Within r²SCAN, a Tl dopant on a Cd site in chalcopyrite CdSiAs₂ (No. 122) (1 in every 8 substituted) is found to have a unit cell dimension a of 5.970 Å, a length of lattice vector c of 10.90 Å, a mean dopant–neighbour distance over the 4 closest atoms of 2.765 Å and a relative change in volume per atom of 1.363 %.

Within GGA-PBEsol, Ti substituting for Hf (next to 3 Al, 12 Mn and 1 Nb) in Hf2NbMn8Al (P3m1) (1 in 6) is found to have a unit cell dimension a of 4.744 Å, a length of lattice vector c of 7.845 Å, a mean dopant–neighbour distance over the 16 closest atoms of 2.784 Å and a relative change in volume per atom of -0.871 %.

Within r²SCAN, a Ta dopant on a Sc site (site 3 of 3) in N8 Sc5 Ti3 (No. 166) (1 in every 10 substituted) is found to have a unit cell dimension a of 6.185 Å, a length of lattice vector c of 15.19 Å, a mean dopant–neighbour distance over the 6 closest atoms of 2.180 Å and a relative change in volume per atom of -0.481 %.

Within r²SCAN, La substituting for Sr in CsSrCO3F (Amm2) (1 in 4) is found to have a unit cell dimension a of 4.999 Å, a lattice constant b of 5.367 Å, a length of lattice vector c of 9.299 Å, a mean dopant–neighbour distance over the 8 closest atoms of 2.586 Å and a relative change in volume per atom of 0.949 %.

Co3 Cr1 S4 (No. 215) was studied in r²SCAN, where its unit cell dimension a equals 5.082 Å, its density ρ equals 4.517 g/cm3, its average nearest-neighbor distance equals 2.164 Å and its mean bond length at the Co site for 4-fold coordination equals 2.185 Å.

Within r²SCAN, Ca5 Sb3 (No. 193) is found to have a unit cell dimension a of 9.056 Å and a length of lattice vector c of 6.985 Å. In experiments on Ca5 Sb3 (P63/mcm), a = 9.031, c = 7.025 Å (diffraction structure determination).

Ga2 Mg1 O6 Sn1 (No. 164) was studied in r²SCAN, where its unit cell dimension a equals 3.145 Å and its length of lattice vector c equals 13.80 Å.

Within r²SCAN, a Bi dopant on a Te site (site 6 of 6) in Cd3 Hg2 Te6 Zn1 (No. 1) (1 in every 18 substituted) is found to have a unit cell dimension a of 4.569 Å, a lattice constant b of 9.194 Å, a length of lattice vector c of 10.29 Å, a mean dopant–neighbour distance over the 4 closest atoms of 2.793 Å and a relative change in volume per atom of 0.213 %.

Within r²SCAN, Cd substituting for Al in Co2AlSi2 (P-3m1) (1 in 9) is found to have a unit cell dimension a of 3.921 Å, a length of lattice vector c of 4.584 Å, a mean dopant–neighbour distance over the 6 closest atoms of 2.462 Å and a relative change in volume per atom of 1.435 %.

A Mg dopant on a Bi site (site 1 of 2) in rhombohedral BaBiO₃ (12.5% Mg doping) was studied in r²SCAN, where its unit cell dimension a equals 6.096 Å, its length of lattice vector c equals 14.84 Å, its mean dopant–neighbour distance over the 6 closest atoms equals 2.173 Å and its relative change in volume per atom equals -3.949 %.

A Cr dopant on an Al site in ZnAl₂O₄ spinel (No. 227) (1 in every 8 substituted) was studied in HSE06, where its unit cell dimension a equals 8.112 Å, its mean dopant–neighbour distance over the 6 closest atoms equals 1.978 Å and its relative change in volume per atom equals 1.156 %.

Within r²SCAN, Be substituting for Te in Te (P3121) (3.7% Be) (remark: doubtful: the k-mesh, or the interpolation on it, may be too coarse) is found to have a unit cell dimension a of 4.604 Å, a length of lattice vector c of 5.297 Å, a mean dopant–neighbour distance over the 2 closest atoms of 2.489 Å and a relative change in volume per atom of -11.24 %.